First-principles data

r2SCAN+rVV10 predicts that In2ZrSe3 (space group P21/m) (-2.4% biaxial strain in the (010) plane) has an average volume per atom of 26.1 Å³ per atom.
r2SCAN+D3(BJ) gives monoclinic C6H12 (space group P21/c, #14) (at a pressure of 3 GPa) an average volume per atom of 6.2 Å³ per atom. As measured, C6H12 (P21/c) at ambient pressure has a volume of 8.02 Å³/atom (110 K, diffraction).
GGA-PBEsol gives rhombohedral Mg2Zn5S5Se2 (space group R3m, #160) an average volume per atom of 21.1 Å³ per atom.
r2SCAN+D3(BJ) gives rhombohedral Sb2S2Se (space group R-3m, #166) an average volume per atom of 25.1 Å³ per atom.
vdW-DF-cx gives Mn8N (space group Fm-3m) (remark: doubtful) an average volume per atom of 10.2 Å³ per atom.
GGA-PBEsol gives orthorhombic Mn3Ir4Ga (space group Pmmm, #47) (remark: doubtful) an average volume per atom of 13.2 Å³ per atom.
PBEsol+D3(BJ)-ATM predicts that CaOF (space group C2/m) (+3.6% biaxial strain in the (001) plane) has an average volume per atom of 13.1 Å³ per atom.
BEEF-vdW gives 1T-Nb2CS2 (at a pressure of 0.5 GPa) an average volume per atom of 16.6 Å³ per atom. When Nb2CS2 (P-3m1) at ambient pressure is measured, the volume is 15.82 Å³/atom (diffraction).
r2SCAN+rVV10 gives monoclinic PdSBr (space group C2/m, #12) (biaxial ε_∥ = +3%, (001) plane) an average volume per atom of 23.6 Å³ per atom.
MACE-MPA-0 (machine-learned potential) gives hexagonal CoS (space group P63/mmc, #194) an average volume per atom of 14.6 Å³ per atom.
GGA-PBEsol gives rhombohedral Hg5Se4Te (space group R3m, #160) an average volume per atom of 30.1 Å³ per atom.
HSE predicts that tetragonal VZrInAl (space group P4mm, #99) has an average volume per atom of 17.9 Å³ per atom.
CHGNet 0.3.0+D3(BJ) (machine-learned potential) gives rhombohedral In5Ga3As5Sb3 (space group R3m, #160) (biaxial ε_∥ = +1.2%, (0001) plane) (remark: doubtful: it relaxed to a cell whose proportions differ from the given one's by over 8%) an average volume per atom of 28.1 Å³ per atom.
r²SCAN predicts that tetragonal ZrNbN (space group P4/nmm, #129) has an average volume per atom of 14.5 Å³ per atom.
r²SCAN gives orthorhombic In3AlP2Sb2 (space group Amm2, #38) an average volume per atom of 28.7 Å³ per atom.
r²SCAN gives orthorhombic Cu2InGaTe4 (space group Amm2, #38) an average volume per atom of 28.9 Å³ per atom.
r²SCAN predicts that tetragonal La2Ni4ZnGa3 (space group P-4m2, #115) (+2.4% [110] uniaxial strain) has an average volume per atom of 17.3 Å³ per atom.
GGA-PBEsol gives tetragonal CaTiPb2O6 (space group P4mm, #99) an average volume per atom of 14.0 Å³ per atom.
SCAN+rVV10 gives tetragonal O (space group P41212, #92) an average volume per atom of 16.0 Å³ per atom.
TM gives rhombohedral Sb2Te3 (space group R-3c, #167) an average volume per atom of 34.6 Å³ per atom. Experimentally, Sb2Te3 (R-3m) has a volume of 31.97 Å³/atom (302 K, diffraction).
r²SCAN gives KNbO3 (space group Amm2) (at 7.5 GPa) an average volume per atom of 12.4 Å³ per atom. When KNbO3 (Amm2) at ambient pressure is measured, the volume is 12.94 Å³/atom (diffraction).
MS2 gives HfTiO4 (space group P-421m) (-1.6% biaxial strain in the (001) plane) an average volume per atom of 11.2 Å³ per atom.
r²SCAN predicts that tetragonal CrCo2PdN (space group P4/mmm, #123) has an average volume per atom of 11.3 Å³ per atom.
SevenNet-l3i5 (machine-learned potential) gives monoclinic CaGe2O5 an average volume per atom of 11.9 Å³ per atom. When CaGe2O5 (P1) is measured, the volume is 11.28 Å³/atom (diffraction).
GGA-PBEsol gives hexagonal Y8Pd (space group P-62m, #189) an average volume per atom of 28.6 Å³ per atom.
GGA-PBEsol gives roquesite (CuInS2) (at a pressure of 3 GPa) an average volume per atom of 20.1 Å³ per atom. When CuInS2 (I-42d) at ambient pressure is measured, the volume is 21.04 Å³/atom (diffraction).
PET-OMAD-S (machine-learned potential) predicts that wurtzite HgTe (space group P63mc, #186) has an average volume per atom of 34.6 Å³ per atom. As measured, HgTe (F-43m) has a volume of 33.85 Å³/atom (diffraction).
r2SCAN+rVV10 gives C12H4I4O2S4 (space group P-1) (-1% biaxial strain in the (100) plane) an average volume per atom of 16.4 Å³ per atom. Experiment gives unstrained C12H4I4O2S4 (P-1) a volume of 17.76 Å³/atom (300 K, diffraction).
HSE gives tetragonal Sc5PdGa4 (space group P4/mmm, #123) an average volume per atom of 18.7 Å³ per atom.
N12 gives Sr3MnN3 (space group Cmcm) an average volume per atom of 17.5 Å³ per atom.
rev-vdW-DF2 predicts that trigonal HfPtVS6 (space group P312, #149) has an average volume per atom of 19.6 Å³ per atom.
GGA-PBEsol predicts that triclinic Cu2InAlS2Se2 (space group P1, #1) (at a pressure of 6 GPa) has an average volume per atom of 19.6 Å³ per atom.